Simulation summary

Crystal	Case	measured	Method	Average volume per atom [Å^3/atom]
CsCl-type SrCd	no spin	SrCd (Pm-3m): volume 32.07 Å³/atom (diffraction)	DFT (r2SCAN)	33.0